| Compound | Space group | System | Theory | Remark | Result | experimental value |
|---|---|---|---|---|---|---|
| Al | - | (001)-oriented film, about 10 Å thick, with Ag for the outermost Al | WC | doubtful | density of states within about 0.2 eV of the Fermi level 0.469 states/eV per atom | - |
| NiSi | - | (001)-oriented film, about 11 Å thick, with Al for the outermost Si | GGA-PBEsol | - | density of states within about 0.2 eV of the Fermi level 0.359 states/eV per atom | - |
| TiSnS<sub>4</sub> | No. 12 | 2D form, 2 layers | LDA | doubtful | density of states within about 0.2 eV of the Fermi level 0.175 states/eV per atom | - |
| L12 NbCo3 | Pm-3m | - | GGA-PBE | - | density of states within about 0.2 eV of the Fermi level 0.972 states/eV per atom; mean Fermi velocity 2.644 10⁵ m/s | - |
| (10-10)-oriented RhCo surface | No. 166 | 3.8 Å film | GGA-PBE | - | density of states within about 0.2 eV of the Fermi level 1.601 states/eV per atom; spin polarisation near the Fermi level -41.00 %; largest spin moment on one atom 2.046 μB | - |
| Zr | - | (0001)-oriented film, about 8 Å thick | r²SCAN | - | density of states within about 0.2 eV of the Fermi level 1.175 states/eV per atom | - |
| GeSi<sub>4</sub>C | No. 44 | - | GGA-PBEsol | - | density of states within about 0.2 eV of the Fermi level 0.053 states/eV per atom | - |
| LiZn | Pm-3m | - | PBE+D3(BJ) | - | density of states within about 0.2 eV of the Fermi level 0.304 states/eV per atom; mean Fermi velocity 10.51 10⁵ m/s | - |
| ThCr2Si2-type BaRh2As2 | I4/mmm | - | LDA | - | density of states within about 0.2 eV of the Fermi level 0.645 states/eV per atom | - |
| (0001)-oriented alpha-Ti surface | No. 194 | 20.9 Å film | LDA (VWN) | - | density of states within about 0.2 eV of the Fermi level 1.404 states/eV per atom | - |
| (111)-oriented L12 Ni<sub>3</sub>In surface | - | 8.6 Å film | GGA-PBE | - | density of states within about 0.2 eV of the Fermi level 1.117 states/eV per atom; spin polarisation near the Fermi level -53.59 %; largest spin moment on one atom 0.303 μB | - |
| SrFe<sub>2</sub>As<sub>2</sub> | No. 139 | - | GGA-PBE | doubtful | density of states within about 0.2 eV of the Fermi level 0.621 states/eV per atom | - |
| (001)-oriented PtCu<sub>4</sub> surface | No. 71 | 6.5 Å film | GGA-PBE | - | density of states within about 0.2 eV of the Fermi level 0.431 states/eV per atom | - |
| TaCoSb | No. 216 | - | GGA-PBE | - | density of states within about 0.2 eV of the Fermi level 1.087 states/eV per atom; mean Fermi velocity 2.842 10⁵ m/s | - |
| Ni<sub>2</sub>SSe | No. 99 | - | LDA | - | density of states within about 0.2 eV of the Fermi level 1.173 states/eV per atom; mean Fermi velocity 3.158 10⁵ m/s | - |
| L12 Fe<sub>3</sub>Ge | - | - | r²SCAN | - | density of states within about 0.2 eV of the Fermi level 0.406 states/eV per atom; mean Fermi velocity 5.180 10⁵ m/s; spin polarisation near the Fermi level 9.28 %; largest spin moment on one atom 2.708 μB | ordered moment = 2.2 μB (for Fe, magnetization and Mossbauer spectroscopy) |
| (11-20)-oriented CoCu surface | No. 187 | 6.1 Å film | GGA-PBE | - | density of states within about 0.2 eV of the Fermi level 1.087 states/eV per atom; spin polarisation near the Fermi level -72.12 %; largest spin moment on one atom 1.905 μB | - |
| Co | - | (0001)-oriented film, about 10 Å thick, with Ni for the outermost Co | GGA-PBEsol | - | density of states within about 0.2 eV of the Fermi level 1.190 states/eV per atom; spin polarisation near the Fermi level -73.07 %; largest spin moment on one atom 1.708 μB | - |
| YNiC<sub>2</sub> | No. 38 | - | LDA | - | density of states within about 0.2 eV of the Fermi level 0.328 states/eV per atom; mean Fermi velocity 3.498 10⁵ m/s | - |
| (111)-oriented L12 Fe<sub>3</sub>Ga surface | No. 221 | 6.3 Å film | LDA | - | density of states within about 0.2 eV of the Fermi level 1.024 states/eV per atom; spin polarisation near the Fermi level 14.50 %; largest spin moment on one atom 1.902 μB | - |
| (10-10)-oriented Ta<sub>5</sub>NbN<sub>6</sub> surface | No. 189 | 4.5 Å film | GGA-PBEsol | - | density of states within about 0.2 eV of the Fermi level 0.911 states/eV per atom | - |
| CdI2-type FeBr2 | P-3m1 | sheet, 1 layer | rev-vdW-DF2 | - | density of states within about 0.2 eV of the Fermi level 0.939 states/eV per atom; spin polarisation near the Fermi level -100 %; largest spin moment on one atom 3.452 μB | - |
| Hf | - | (10-10)-oriented film, about 11 Å thick, with Zr for the outermost Hf | GGA-PBEsol | - | density of states within about 0.2 eV of the Fermi level 1.390 states/eV per atom | - |
| (100)-oriented TiGeSb surface | No. 129 | 7.4 Å film | GGA-PBEsol | - | density of states within about 0.2 eV of the Fermi level 0.753 states/eV per atom | - |